Calculated properties

Calculations on Ba$_3$SrNb$_2$O$_9$ (space group P$\bar{3}$m1, #164) ((0001) biaxial strain, ε = -2.4%) with GGA-PBEsol (remark: without LO-TO splitting) yield an ω$_{max}$(Γ) of 831 cm-1. With optB88-vdW, we obtain for Sr2TeI2 (space group R-3m) (remark: without LO-TO splitting) an ω$_{max}$(Γ) of 152 cm-1. Calculations on LaScO3 (space group P63/mmc) with r²SCAN (remark: without LO-TO splitting) yield an ω$_{max}$(Γ) of 696 cm-1. With GGA-PBEsol, we obtain for NbRu$_2$RhAl$_2$ (space group P4mm, #99) (remark: without LO-TO splitting) an ω$_{max}$(Γ) of 380 cm-1. Calculations on Cs$_2$Ga$_2$As$_2$O (space group C2/m, #12) ([100]–[010] shear strain: +6.75%) with HSE (remark: without LO-TO splitting) yield an ω$_{max}$(Γ) of 647 cm-1. Calculations on InGa$_7$Se$_6$S$_2$ (space group P3m1, #156) (uniaxial strain ∥ [11$\bar{2}$0]: -1%) with r2SCAN+D3(BJ) (remark: without LO-TO splitting) yield an ω$_{max}$(Γ) of 332 cm-1. With GGA-PBEsol, we obtain for yttrium sesquisulfide (space group C2/m, #12) (remark: without LO-TO splitting) an ω$_{max}$(Γ) of 308 cm-1. With MACE-MPA-0 (machine-learned potential), we obtain for In5As2Sb3 (space group R-3m) (remark: without LO-TO splitting) an ω$_{max}$(Γ) of 109 cm-1. Calculations on Al$_2$Te$_5$ (space group I4/m, #87) with GGA-PBEsol (remark: without LO-TO splitting) yield an ω$_{max}$(Γ) of 335 cm-1. With HSE, we obtain for Zr2TiNi (space group P4/mmm) (remark: without LO-TO splitting) an ω$_{max}$(Γ) of 244 cm-1. Calculations on Cs$_2$ScLuS$_4$ (space group P$\bar{3}$m1, #164) with r2SCAN+D3(BJ)-ATM (remark: without LO-TO splitting) yield an ω$_{max}$(Γ) of 343 cm-1. With GGA-PBEsol, we obtain for Rb$_2$BiSbO$_4$ (space group C2, #5) (remark: without LO-TO splitting) an ω$_{max}$(Γ) of 585 cm-1. Calculations on V$_2$Ni (space group P$\bar{3}$m1, #164) with HSE (remark: without LO-TO splitting) yield an ω$_{max}$(Γ) of 305 cm-1. Calculations on TaWMo$_2$S$_8$ (space group P3m1, #156) (+1.5% equibiaxial strain in (0001), other strain components zero) with r2SCAN+D3(BJ) (remark: without LO-TO splitting) yield an ω$_{max}$(Γ) of 456 cm-1. With GFN1-xTB (tight binding), we obtain for B5P3AsSb (space group R3m) (remark: without LO-TO splitting) an ω$_{max}$(Γ) of 780 cm-1. With HSE, we obtain for In$_3$AlPAs$_3$ (space group R3m, #160) (remark: without LO-TO splitting) an ω$_{max}$(Γ) of 367 cm-1. With r²SCAN, we obtain for rubidium hydrogen sulfide (space group P2$_1$/m, #11) ((010) biaxial strain, ε = +1.5%) (remark: without LO-TO splitting) an ω$_{max}$(Γ) of 2657 cm-1. Calculations on B$_4$PAsSb$_2$ (space group Amm2, #38) with GGA-PBEsol (remark: without LO-TO splitting) yield an ω$_{max}$(Γ) of 692 cm-1. Calculations on Ta3NbCr2 (space group P4/mmm) (on the lattice of Ta3NbMo2) with SevenNet-0 (machine-learned potential) (remark: without LO-TO splitting) yield an ω$_{max}$(Γ) of 153 cm-1. Calculations on calcium tungsten oxide (space group I4$_1$/a, #88) ([001]–[110] shear strain: +0.75%) with r²SCAN (remark: without LO-TO splitting) yield an ω$_{max}$(Γ) of 925 cm-1. Measurements on unstrained CaWO4 (I41/a) find a highest zone-centre phonon of 910 cm⁻¹ (spontaneous Raman). With GGA-PBEsol, we obtain for HfTiSi (space group I4/mmm, #139) (remark: without LO-TO splitting) an ω$_{max}$(Γ) of 354 cm-1. Calculations on CuHgAs (space group P6$_3$mc, #186) with SOGGA (remark: without LO-TO splitting) yield an ω$_{max}$(Γ) of 207 cm-1. Calculations on pyrite-type GeN$_2$ ((001) biaxial strain, ε = +1.5%) with r²SCAN (remark: without LO-TO splitting) yield an ω$_{max}$(Γ) of 964 cm-1. With MACE-MPA-0 (machine-learned potential), we obtain for Hf2ZrGa3 (space group Cmmm) (remark: without LO-TO splitting) an ω$_{max}$(Γ) of 183 cm-1. With LDA, we obtain for Ga4AlP4As (space group I-4m2) (remark: without LO-TO splitting) an ω$_{max}$(Γ) of 456 cm-1. With r²SCAN, we obtain for silver aluminum diselenide (space group P3m1, #156) (uniaxial strain ∥ [1$\bar{1}$00]: -1.5%) (remark: without LO-TO splitting) an ω$_{max}$(Γ) of 367 cm-1. With GGA-PBEsol, we obtain for CuNi$_4$Zn$_5$ (space group P4/mmm, #123) (remark: without LO-TO splitting) an ω$_{max}$(Γ) of 266 cm-1. Calculations on Ac$_2$Lu$_2$Te$_5$S (space group Cm, #8) (-2.4% equibiaxial strain in (010), other strain components zero) with r²SCAN (remark: without LO-TO splitting) yield an ω$_{max}$(Γ) of 223 cm-1. With GGA-PBEsol, we obtain for Fe2CrCSn (space group P4/mmm) (+3% uniaxial strain along [001]) (remark: without LO-TO splitting) an ω$_{max}$(Γ) of 628 cm-1. With r²SCAN, we obtain for Ag$_3$CuIn$_2$ (space group Pm, #6) ([001]–[010] shear strain: +1.5%) (remark: without LO-TO splitting) an ω$_{max}$(Γ) of 173 cm-1. Calculations on WNi6Zn (space group P4/mmm) (+1% biaxial strain in the (001) plane) with GGA-PBEsol (remark: without LO-TO splitting) yield an ω$_{max}$(Γ) of 282 cm-1. With GGA-PBEsol, we obtain for Fe$_2$NiGa (space group F$\bar{4}$3m, #216) (remark: without LO-TO splitting) an ω$_{max}$(Γ) of 270 cm-1.